First-principles data

Formula & Symmetry & Method & Remark & Result & measured \\
\hline
rhombohedral Rb$_2$Sn$_2$O$_3$ & R$\bar{3}$m & r2SCAN meta-GGA & - & theoretical direct band gap 1.37 eV & - \\
Ra2MnCl6 & Fm-3m & r2SCAN+U & - & largest atomic magnetic moment 4.43 μ_B; volume magnetization μ$_{0M}$ 0.00 T; energy by which FM order is favored over the best competing order -2 meV per magnetic atom & - \\
monoclinic Cu$_4$Mn$_3$O$_8$ & P2/m & r2SCAN meta-GGA & the magnetic order is undecided & energy by which FM order is favored over the best competing order 0.5 meV per magnetic atom & - \\
orthorhombic TaO$_2$I & Cmcm & HSE06 hybrid DFT & - & theoretical direct band gap 1.89 eV & - \\
rhombohedral promethium sesquioxide & R$\bar{3}$c & r2SCAN meta-GGA & - & crystal density 6.93 g/cc; decomposition energy (negative if stable) 49 meV per atom & Pm2O3 (phase not stated): density 7.3 g/cm³ \\
Hf4CoBi2 & I4/mcm & r2SCAN meta-GGA & - & volume 22.4 Å³/atom & - \\
rhombohedral TlAg$_3$S$_2$ & R$\bar{3}$m & HSE06 hybrid DFT & - & formation energy -0.17 eV per atom & TlAg3S2 (phase not stated): formation enthalpy -128.4 kJ/mol, or -0.2218 eV/atom (298 K, EMF) \\
trigonal Pb$_3$Zn$_3$WO$_6$(PO$_4$)$_2$ & P321 & HSE06 hybrid DFT & - & total magnetic moment per atom 0.00 μB/atom & - \\
trigonal ScIr$_2$Sn$_2$ & P$\bar{3}$m1 & r2SCAN meta-GGA & - & crystal density 11.40 g/cc; cohesive energy 5.57 eV per atom; electronic density of states at the Fermi level N(E$_F$) 0.28 per eV per atom & - \\
trigonal CdSnTeO$_6$ & P312 & r2SCAN+rVV10 & - & volume 12.8 Å³/atom & - \\
monoclinic FeAlO$_3$(OH) & C2/m & r2SCAN+rVV10 & - & largest atomic magnetic moment 2.99 μ_B; volume magnetization μ$_{0M}$ 0.00 T; energy by which FM order is favored over the best competing order -199.9 meV per magnetic atom & - \\
orthorhombic Ba$_5$Pd$_5$Pt & Amm2 & r2SCAN meta-GGA & - & theoretical electronic band gap 0.00 eV & - \\
tetragonal Rb$_2$CrCl$_5$ & P4/mmm & r2SCAN+U & - & total magnetic moment per atom 0.00 μB/atom & - \\
Mo3P4 & P-6m2 & r2SCAN meta-GGA & - & occupied Mo d-band center -3.48 eV & - \\
KAlSeS & I212121 & GGA-PBE & - & formation energy -1.19 eV per atom & - \\
triclinic Mn$_2$TiO$_5$ & P$\bar{1}$ & r2SCAN+U & the magnetic order is undecided & total magnetic moment per atom 0.00 μB/atom & - \\
orthorhombic lithium metaborate & Cmc2$_1$ & GGA-PBEsol & - & theoretical electronic band gap 5.07 eV & LiBO2 (P21/c): optical gap 7.56 eV (vacuum-UV transmission cutoff) \\
orthorhombic LiMnSi$_2$O$_6$ & Cmce & r2SCAN+U & - & total magnetic moment per atom 0.00 μB/atom & - \\
triclinic W$_2$NCl$_8$ & P$\bar{1}$ & r2SCAN+U+rVV10 & - & volume 24.4 Å³/atom & - \\
orthorhombic vanadium(III) oxyfluoride & Pna2$_1$ & r2SCANh & - & total magnetic moment per atom 0.67 μB/atom & - \\
tavorite-type ferric hydroxysulfate & - & GGA-PBEsol & - & total magnetic moment per atom 0.00 μB/atom & - \\
orthorhombic CsSrBrCl$_2$ & Pnma & GGA-PBE & - & total magnetic moment per atom 0.00 μB/atom & - \\
rhombohedral NiTcO$_3$ & R3c & r2SCAN+U fit to orders, Monte Carlo & - & Néel temperature from energy mapping 393 K & - \\
rhombohedral NaNiFeF$_6$ & R3 & GGA-PBE & - & volume 13.1 Å³/atom & - \\
tetragonal LiPdSn$_4$ & I4/mcm & r2SCAN meta-GGA & - & total magnetic moment per atom 0.00 μB/atom & - \\
NaCeMo2O8 & I-4 & r2SCAN meta-GGA & - & formation energy -2.61 eV per atom & - \\
tetragonal KLaVO$_4$ & P4/nmm & r2SCAN+rVV10 & - & formation energy -3.03 eV per atom & - \\
orthorhombic Cu$_2$(PO$_4$)F & Fddd & r2SCANh & - & theoretical electronic band gap 2.64 eV & - \\
cubic CoRuAl$_2$ & Fm$\bar{3}$m & r2SCAN meta-GGA & - & formation energy -0.64 eV per atom & - \\
tetragonal LiCuSe & P4/nmm & r2SCAN meta-GGA & - & crystal density 5.25 g/cc; cohesive energy 3.43 eV per atom & - \\
spinel lithium titanium disulfide & - & GGA-PBE & - & total magnetic moment per atom 0.06 μB/atom & - \\
orthorhombic MgPdAu & Pnma & r2SCAN meta-GGA & - & formation energy -0.57 eV per atom & - \\